Benchmark for Rb2S5 (P212121)

Density
- calculated, r2SCAN+rVV10: 2.83 g/cm³
- calculated, r²SCAN: 2.68 g/cm³
- experiment: 2.628 g/cm³ (288 K)
- experiment: 2.618 g/cm³ (rhombic, 288 K)

Volume
- calculated, r2SCAN+rVV10: 27.77 Å³/atom
- calculated, r²SCAN: 29.31 Å³/atom
- experiment: 28.90 Å³/atom (diffraction)